First-principles data

| Compound | Symmetry | System | Functional | Remark | Result | experimental value |
|---|---|---|---|---|---|---|
| PtHo | Cmcm | - | DFT (r2SCAN) | - | bulk modulus 116 GPa | - |
| TiSn3O8 | P2 | - | r2SCAN+rVV10 | - | energy of formation -2.29 eV/atom | - |
| AlNdCaO₄ | Pnma | - | hybrid DFT (HSE06) | without spin-orbit coupling | least vertical distance from the electrons' band to the next, near its edge, in HSE06, up to 5 eV 0.89 eV | - |
| Na₆VO₈ | P2₁/m | - | hybrid DFT (HSE06) | - | energy of formation -1.56 eV/atom | - |
| Ru₂Ba₃O₇ | I4/mmm | neutral vacant oxygen site, O-rich | DFT (r2SCAN) | - | defect formation energy 3.82 eV | - |
| Cd₃Zr₂ | R3̄m | (0001) facet | DFT-PBEsol | - | work function 4.53 eV | - |
| Hg₁₀GdLiSe₄S₈ | P1 | - | r2SCAN+rVV10 | - | energy of formation -0.46 eV/atom | - |
| MnP-type palladium monosilicide | Pnma | - | r2SCAN+rVV10 | - | net moment 0.00 μB/atom | - |
| MoO₃ (molybdic anhydride) | Ama2 | - | G0W0 with spin-orbit coupling | - | calculated band gap 4.12 eV | MoO3 (α, orthorhombic): band gap = 3.0 eV (bulk, approximate value) |
| CaTh2Sb3 | Immm | - | DFT (r2SCAN) | - | bulk modulus 65 GPa | - |
| Mo₂Ta₂Co₆O₁₇ | R32 | scheme: MBD-FI, parts: layers | HSE06+TS (on r2SCAN+U+rVV10's structures, with its gain from restacking) | - | exfoliation energy in HSE06+TS 37.0 meV/Å² | - |
| double perovskite DyBa₂SbO₆ | - | - | hybrid DFT (HSE06) | 4f levels left out | calculated band gap 5.64 eV | band gap = 4.52 eV (UV-Vis reflectance) |
| Ni9Cu3O | P-31m | - | DFT (r2SCAN) | - | shear modulus 84 GPa; Young's modulus 221 GPa | - |
| NaCaIr2O6 | Pmmn | (001) surface | DFT (r2SCAN) | on (001), nearest to O | barrier to splitting gaseous H2 in r2SCAN 0.57 eV; barrier to splitting adsorbed H2 in r2SCAN 0.70 eV; transition-state energy for splitting H2 in r2SCAN 0.57 eV | - |
| Li2ZnF4 | Fd-3m | - | G0W0 from r2SCAN (with r2SCAN's spin-orbit coupling added) | - | calculated least direct gap by G0W0 with spin-orbit coupling 10.05 eV; calculated excess of the least direct gap over the band gap by G0W0 with spin-orbit coupling 0.00 eV | - |
| Sn₄Sc₄Ba₅NaRb | I4mm | - | r2SCAN+rVV10 | - | energy of formation -0.55 eV/atom | - |